Formula & Space group & Case & Functional & Remark & Result & measured \\
\hline
NbWMoC3 & Amm2 & - & PBEsol & - & room-temperature resistivity 24.8 μΩ-cm & - \\
In7AlAs8 & F-43m & - & r2SCAN & without LO-TO splitting & ω_max(Γ) 315 cm-1 & - \\
ordered Ba0.5Ca0.5SbN & P-4m2 & - & rev-vdW-DF2 & doubtful & density of states N(E) averaged over approximately EF ± 0.2 eV 0.424 states/eV per atom & - \\
hexagonal zinc monosulfide & - & biaxially strained by -1% in the (10-10) plane & PBEsol & - & volume per atom 19.0 Å³ per atom & unstrained ZnS (P63mc): volume = 19.81 Å³/atom (diffraction) \\
InAlPSb & Pmm2 & -1% biaxial strain in the (001) plane & HSE06 & - & computed minimum vertical band gap 0.862 eV & - \\
RbLaSeTe & R3m & - & PET-OMAD-S (machine-learned potential) & - & volume per atom 36.2 Å³ per atom & - \\
Ti2HfCN2 & I4/mmm & - & PET-OMAD-S (machine-learned potential) & - & formation enthalpy -1.60 eV/atom & - \\
Co2RhNi3Mg6 & Immm & biaxially strained by +2% in the (001) plane & r2SCAN & - & density of states N(E) averaged over approximately EF ± 0.4 eV 0.660 states/eV per atom; energy difference ΔE with respect to the unstrained lattice 7.123 meV per atom; avg. in-plane stress (+ = tension) 3.961 GPa & - \\